Simulation summary

With optB88-vdW, we obtain for NaAgAsCl6 in C2 a V/N of 25.4 Å³ per atom.
Calculations on monoclinic Pb4SSe2Te in P2/m with BEEF-vdW yield a V/N of 31.6 Å³ per atom.
With DFT-PBEsol, we obtain for CsCl-type RhIn in Pm-3m (+1.6% biaxial strain in the (110) plane) a V/N of 16.4 Å³ per atom. When unstrained RhIn (Pm-3m) is measured, the volume is 16.32 Å³/atom (diffraction).
With hybrid DFT (HSE06), we obtain for trigonal W3Ta2CN4 in P3m1 a V/N of 10.3 Å³ per atom.
Calculations on orthorhombic BiLi6Sb in Pmmn (2 + 2 superlattice) with PET-MAD-S 1.6 (machine-learned potential) yield a V/N of 18.1 Å³ per atom.
Calculations on tetragonal AlGaN2 in P4/mmm with r²SCAN0 yield a V/N of 8.7 Å³ per atom.
Calculations on monoclinic fluorine in P21/c with rVV10 (remark: doubtful) yield a V/N of 14.0 Å³ per atom.
With PET-OMat-S (machine-learned potential), we obtain for Mg2Hg5STe6 in R3m a V/N of 34.7 Å³ per atom.
Calculations on hexagonal Zr4SbC2As in P-6m2 with PET-OMAD-S (machine-learned potential) yield a V/N of 16.7 Å³ per atom.
Calculations on tetragonal MoSc2Si5 in I4mm with r²SCAN+rVV10 yield a V/N of 15.1 Å³ per atom.
With DFT (LDA), we obtain for Sc3C2 in P-3m1 a V/N of 15.4 Å³ per atom.
Calculations on monoclinic InLa2SbTe6 in Cm with DFT (LDA) yield a V/N of 34.9 Å³ per atom.
With HISS+SOC, we obtain for monoclinic ScYC in P2/m (+0.8% uniaxial strain along [010]) a V/N of 20.4 Å³ per atom.
With PET-OMat-S (machine-learned potential), we obtain for Pb3S2Se in C2/c (-0.8% biaxial strain in the (001) plane) a V/N of 27.9 Å³ per atom.
Calculations on triclinic GaSnCsF6 in P1 (-2.4% uniaxial strain along [001]) with DFT (r2SCAN) (remark: doubtful) yield a V/N of 18.0 Å³ per atom.
Calculations on monoclinic NbSeS in Pm with DFT (LDA) yield a V/N of 19.6 Å³ per atom.
With DFT (r2SCAN), we obtain for Rb2ZrBr6 in Fm-3m a V/N of 34.7 Å³ per atom.
With DFT-PBEsol, we obtain for tetragonal CuRhCa2N in P4/mmm a V/N of 18.0 Å³ per atom.
Calculations on cubic HgMg3Te4 in P-43m (-1.5% uniaxial strain along [001]) with DFT (r2SCAN) yield a V/N of 34.1 Å³ per atom.
With WC, we obtain for cubic barium tin oxide in Pm-3m a V/N of 14.3 Å³ per atom. In the lab, it shows a volume of 13.87 Å³/atom (diffraction).
With rVV10, we obtain for PF3 in Ama2 (at 2 GPa) a V/N of 14.5 Å³ per atom.
Calculations on tetragonal AuKC2 in P42/mmc with DFT (r2SCAN) yield a V/N of 24.7 Å³ per atom.
Calculations on tetragonal Al3Ga2Hf in P-4m2 with TM yield a V/N of 17.3 Å³ per atom.
Calculations on cubic aluminium vanadate in F-43m with MS2 yield a V/N of 21.2 Å³ per atom.
Calculations on tetragonal Mo3Nb5 in P4/mmm (+2% biaxial strain in the (100) plane) with SevenNet-l3i5 (machine-learned potential) yield a V/N of 17.7 Å³ per atom.
With DFT-PBEsol, we obtain for orthorhombic NiGe in Pnma (-0.8% biaxial strain in the (010) plane) a V/N of 13.0 Å³ per atom. As measured, unstrained NiGe (Pnma) has a volume of 13.40 Å³/atom (diffraction).
With WC, we obtain for SnGe5Si2 in R3m a V/N of 24.1 Å³ per atom.
Calculations on tetragonal Mg2CaNP in P4/mmm with DFT (r2SCAN) yield a V/N of 16.5 Å³ per atom.
Calculations on orthorhombic ZnCoHf in Cmcm (+1.5% uniaxial strain along [100]) with DFT (r2SCAN) yield a V/N of 14.9 Å³ per atom.
Calculations on normal spinel magnesium orthostannate in Fd-3m with DFT (r2SCAN) yield a V/N of 11.2 Å³ per atom.
Calculations on Sn5GeSi3C3 in P31m with DFT-PBEsol yield a V/N of 20.2 Å³ per atom.
With DFT-PBEsol, we obtain for rhombohedral CdMgSSe in R3m a V/N of 25.3 Å³ per atom.